{"compound": "Ta4Ir3", "space_group": "P6/mmm, #191", "system": "lattice fixed to that of Ta4Co3", "method": "HSE06", "calculated bandgap energy [eV]": 0.00}
{"compound": "Sn", "space_group": "P63/mmc", "method": "SCAN", "calculated bandgap energy [eV]": 0.00, "experimental value": "Sn (α): band gap = 0.0 eV (0 K, direct)"}
{"compound": "Nb2Co3Zn2", "space_group": "R-3m, #166", "system": "FM spin arrangement", "method": "HISS", "calculated bandgap energy [eV]": 0.00}
{"compound": "MoF6", "space_group": "Pnma", "method": "evGW0@r2SCAN", "calculated bandgap energy [eV]": 8.19}
{"compound": "fluorite-type PtSn2", "system": "+1.5% biaxial strain parallel to (111)", "method": "HISS+SOC", "calculated bandgap energy [eV]": 0.00}
{"compound": "Ba2Cu2PSbF2", "space_group": "P4mm, #99", "method": "PBEsol+U", "calculated bandgap energy [eV]": 0.00}
{"compound": "Cu2Ni3Sn2", "space_group": "Cm, #8", "system": "+3% shear deformation between [100] and [010]", "method": "PBEsol", "calculated bandgap energy [eV]": 0.00}
{"compound": "PbBi2ZrO6", "space_group": "R3, #146", "method": "r2SCANh", "calculated bandgap energy [eV]": 3.31}
{"compound": "BiVCl6", "space_group": "R-3, #148", "system": "+1% [0001] uniaxial strain", "method": "BEEF-vdW", "calculated bandgap energy [eV]": 0.23}
{"compound": "Ag4Zn2TiGeTe8", "space_group": "C2, #5", "method": "MGGAC", "calculated bandgap energy [eV]": 1.28}
{"compound": "sodium aluminum dioxide", "space_group": "P6_3/mmc, #194", "method": "HSE06", "calculated bandgap energy [eV]": 3.23}
{"compound": "CrNi2Al", "space_group": "P4_2/mmc, #131", "method": "PBEsol+DMFT", "calculated bandgap energy [eV]": 0.00}
{"compound": "Sn4SSeTe2", "space_group": "Cmmm, #65", "system": "pressure: 4 GPa", "method": "PBEsol", "calculated bandgap energy [eV]": 0.00}
{"compound": "Ge2Sn3ZnO6", "space_group": "P4mm, #99", "method": "r2SCAN", "calculated bandgap energy [eV]": 1.01}
{"compound": "Hg7Se5Te2", "space_group": "R3m, #160", "system": "-1.5% biaxial strain parallel to (0001)", "method": "PBEsol", "calculated bandgap energy [eV]": 0.00}
{"compound": "Tl3WO3F3", "space_group": "R3", "system": "at 2 GPa", "method": "HSE06", "calculated bandgap energy [eV]": 4.21}
{"compound": "Ti6P3Se4S2", "space_group": "C2/m, #12", "method": "BEEF-vdW", "calculated bandgap energy [eV]": 0.00}
{"compound": "Au3Cu2", "space_group": "P-3m1, #164", "system": "+3.6% [11-20] uniaxial strain", "method": "HSEsol", "calculated bandgap energy [eV]": 0.00}
{"compound": "TiGeO4", "space_group": "I-4, #82", "method": "SCAN0", "calculated bandgap energy [eV]": 7.32}
{"compound": "zinc(II) iodide", "system": "two-dimensional structure", "method": "vdW-DF-C09", "calculated bandgap energy [eV]": 2.06}
{"compound": "Ge2Bi2Se5", "system": "two-dimensional structure", "method": "TPSS", "calculated bandgap energy [eV]": 0.72}
{"compound": "MnFe2Al4", "space_group": "R-3m, #166", "method": "HISS", "calculated bandgap energy [eV]": 0.00}
{"compound": "Hf6Co4Si3Ge3", "space_group": "Amm2, #38", "method": "HSE06", "calculated bandgap energy [eV]": 0.00}
{"compound": "NiAu3In", "space_group": "I4mm", "method": "PBEsol+DMFT", "calculated bandgap energy [eV]": 0.00}
{"compound": "C8H6Se2", "space_group": "P2_1/c, #14", "method": "PBEsol+D3(BJ)", "calculated bandgap energy [eV]": 2.52}
{"compound": "zirconium trisulphide", "space_group": "P2_1/m, #11", "system": "ε = -2.25% along [001], all other strain components zero", "method": "SCAN0", "calculated bandgap energy [eV]": 2.94, "experimental value": "unstrained ZrS3 (monoclinic, P21/m): optical gap = 2.17 eV (single crystal, optical transmission)"}
{"compound": "C4Cl3CoO4Ge", "space_group": "R3, #146", "method": "r2SCAN+D3(BJ)", "calculated bandgap energy [eV]": 3.31}
{"compound": "GeFBr", "space_group": "C2/m, #12", "method": "HSE06", "calculated bandgap energy [eV]": 3.57}
{"compound": "Ta6NbMo5", "space_group": "Immm", "method": "HSE06", "calculated bandgap energy [eV]": 0.00}
{"compound": "carbon diselenide", "space_group": "Pa-3, #205", "system": "pressure: 0.5 GPa", "method": "DD-r2SCANH", "calculated bandgap energy [eV]": 4.45}
{"compound": "Cs2Te5", "space_group": "C2/m, #12", "method": "PBEsol", "calculated bandgap energy [eV]": 0.16}
{"compound": "tantalum monophosphide", "space_group": "I4_1md, #109", "system": "+0.8% [110] uniaxial strain", "method": "HISS+SOC", "calculated bandgap energy [eV]": 0.00, "experimental value": "unstrained TaP (I41md): band gap = 0 eV (metallic, no gap)"}